Computed values

1. scandium indium nitride (ScInN2) [R3m]: PBEsol shear modulus (Hill average) 45.87 GPa, Young's modulus (Hill average) 124.2 GPa, elastic constant C11 229.7 GPa, elastic constant C12 113.5 GPa, elastic constant C13 90.30 GPa
2. Al2NP [R3m], -1.6% biaxial strain in the (0001) plane: PBE+D3(BJ) shear modulus (Hill average) 54.38 GPa, Young's modulus (Hill average) 142.0 GPa, energy relative to the unstrained cell 5.292 meV/atom, mean in-plane stress, positive in tension -3.557 GPa, Poisson's ratio (Hill average) 0.306
3. Al2AsInP2 [I-4m2]: PET-OMAD-S (machine-learned potential) shear modulus (Hill average) 34.41 GPa, Young's modulus (Hill average) 88.96 GPa, elastic constant C11 127.1 GPa, elastic constant C12 32.16 GPa, elastic constant C13 55.89 GPa, elastic constant C33 101.2 GPa
4. intermetallic LuAu2 [I4/mmm]: CHGNet 0.3.0 (machine-learned potential) shear modulus (Hill average) 17.43 GPa, Young's modulus (Hill average) 49.46 GPa, elastic constant C11 104.5 GPa, elastic constant C12 87.84 GPa, elastic constant C13 95.23 GPa, elastic constant C33 200.8 GPa
5. scheelite-type SrMoO4 [I41/a]: PET-OMAD-S (machine-learned potential) shear modulus (Hill average) 32.34 GPa, Young's modulus (Hill average) 83.96 GPa, elastic constant C11 115.9 GPa, elastic constant C12 60.38 GPa, elastic constant C13 44.05 GPa, elastic constant C33 99.98 GPa; vs expt.: shear modulus 33 GPa, Young's modulus 87 GPa, C11 115.4 GPa (tetragonal), C12 59.9 GPa (tetragonal), C13 48 GPa (ultrasound velocities), C33 104.19 GPa (single crystal)
6. aluminium antimonide, pressure: 4 GPa: PET-OMAD-S (machine-learned potential) shear modulus (Hill average) 27.83 GPa, Young's modulus (Hill average) 73.20 GPa, elastic constant C11 89.88 GPa, elastic constant C12 54.09 GPa, elastic constant C44 37.41 GPa, Poisson's ratio (Hill average) 0.315; vs expt.: AlSb (F-43m) at ambient pressure: shear modulus 31.9 GPa, C44 41.5 GPa (single crystal, 298 K, adiabatic); AlSb (cubic, F-43m) at ambient pressure: C11 87.7 GPa; AlSb (zinc blende, F-43m) at ambient pressure: C12 43.41 GPa (300 K); AlSb (zincblende, F-43m) at ambient pressure: Young's modulus 79.4 GPa (isotropic polycrystal average), Poisson's ratio 0.33
7. D022 titanium trialuminide, pressure: 3 GPa: PET-OMAD-S (machine-learned potential) shear modulus (Hill average) 89.90 GPa, Young's modulus (Hill average) 213.6 GPa, elastic constant C11 203.8 GPa, elastic constant C12 92.14 GPa, elastic constant C13 53.14 GPa, elastic constant C33 222.5 GPa; vs expt.: TiAl3 (D0_22, I4/mmm) at ambient pressure: Young's modulus 215.7 GPa; TiAl3 (tI8, I4/mmm) at ambient pressure: shear modulus 93 GPa (polycrystal, average of single-crystal constants); TiAl3 (tetragonal, I4/mmm) at ambient pressure: C11 217.7 GPa (single crystal), C12 57.7 GPa (single crystal), C13 45.5 GPa (single crystal), C33 217.5 GPa (single crystal)
8. tetragonal zirconium(II) hydride: PET-MAD-S 1.6 (machine-learned potential) (remark: doubtful: it relaxed to a cell whose proportions differ from the given one's by over 8%) shear modulus (Hill average) 29.07 GPa, Young's modulus (Hill average) 79.17 GPa, elastic constant C11 150.4 GPa, elastic constant C12 45.94 GPa, elastic constant C13 87.42 GPa, elastic constant C33 115.2 GPa
9. CuAu-ordered AsGa2P: PBEsol shear modulus (Hill average) 48.09 GPa, Young's modulus (Hill average) 119.4 GPa, highest zone-centre vibration of the computed cell 343.5 cm⁻¹, energy of mixing from GaAs and GaP in the F-43m structure 8.334 meV/atom, Poisson's ratio (Hill average) 0.241, longitudinal speed of sound in a polycrystal 5.435 km/s
10. D022 niobium trialuminide [I4/mmm]: PET-OMAD-S (machine-learned potential) shear modulus (Hill average) 85.36 GPa, Young's modulus (Hill average) 205.1 GPa, highest zone-centre vibration of the computed cell 378.1 cm⁻¹, Poisson's ratio (Hill average) 0.202, longitudinal speed of sound in a polycrystal 7.038 km/s, transverse speed of sound in a polycrystal 4.303 km/s
11. rock-salt strontium monosulfide [Fm-3m], pressure: 8 GPa: PBEsol shear modulus (Hill average) 42.38 GPa, Young's modulus (Hill average) 109.2 GPa, elastic constant C11 205.3 GPa, elastic constant C12 26.17 GPa, elastic constant C44 24.34 GPa
12. intermetallic CaTl [R-3m]: PET-OMAD-S (machine-learned potential) shear modulus (Hill average) 15.76 GPa, Young's modulus (Hill average) 41.05 GPa, elastic constant C11 42.74 GPa, elastic constant C12 30.58 GPa, elastic constant C44 29.17 GPa, Poisson's ratio (Hill average) 0.302